First-principles data

PBE gives the Va(Ag)[0] defect in AgCuIn2S4 (space group I-4) (32-atom cell) a mean outward NN displacement Δr around the defect of -0.122 angstrom and a largest displacement of a host atom of 0.123 angstrom. WC predicts that purple plague (Al2Au) has a D(E) averaged from about 0.4 eV below to about 0.4 eV above EF of 0.297 states/eV per atom. RPBE gives ordered HfSi0.5Ge0.5O4 (space group Immm) (remark: doubtful: it includes the strain energy of another functional's geometry) an enthalpy of formation of -2.4 eV/atom. r²SCAN+D3(BJ) predicts that the AlLiSi(001) surface (space group P4/nmm) (19.9 Å film) has a calculated band-gap energy of 0.0 eV. PBEsol gives AsIn3P2 (space group P3m1) a calculated electronic gap between occupied and empty levels of 0.175 eV. PBEsol gives the Br(S) defect in CuLaOS (space group P4/nmm) (1 in 8) an a of 3.995 angstrom, a c-axis length of 8.486 angstrom, a mean distance between the dopant and its 4 nearest neighbours of 3.093 angstrom and a relative change in mean atomic volume of 4.287 %. r²SCAN+rVV10 predicts that a 2D slab of Sb2Se3 (space group Pnma) (1 layer) has an ionization potential (IP) of 5.3 eV. In the lab, Sb2Se3 (orthorhombic, Pbnm setting, Pnma) shows an ionisation energy of 5.13 eV ((100) face, XPS valence band edge and secondary electron cut-off). PBEsol predicts that the As4BVZn2(100) surface (space group I-4) (5.3 Å film) has an electron affinity χ of 4.6 eV. r²SCAN predicts that the (100) surface of TaPt3 (space group Pmmn) (9.1 Å film) has a surface energy γ of 2.0 J/m². PBEsol gives the In2MgN4Ti(11-20) surface (space group P-6m2) (8.8 Å film) a calculated band-gap energy of 0.4 eV. HSE03 predicts that ordered Cs0.5Rb0.5O (space group Imm2) has a calculated band-gap energy of 3.0 eV. PBEsol predicts that GeHfO8Ti2 (space group P3) has a maximum zone-centre phonon frequency ω_max of the modelled cell of 1013 1/cm and an energy relative to the composition-weighted average of GeTiO4 and HfTiO4 in their P321 forms of -22.15 meV atom⁻¹.